Benchmark for TlTe (I4/mcm)

Lattice constant c: expt.: 6.175 Å (body-centred tetragonal); 6.158 Å (tetragonal) | calculated: r2SCAN 6.179 Å; PBE 6.2 Å
Volume: expt.: 32.37 Å³/atom (diffraction) | calculated: r2SCAN 33.65 Å³/atom; MACE-MPA-0 (machine-learned potential) 34.77 Å³/atom; PBE 34.19 Å³/atom; r2SCAN+rVV10 32.58 Å³/atom; PET-OMAD-S (machine-learned potential) 31.33 Å³/atom
Density: expt.: 8.42 g/cm³ (tetragonal) | calculated: r2SCAN 8.17 g/cm³; PBE 8.055 g/cm³; r2SCAN+rVV10 8.46 g/cm³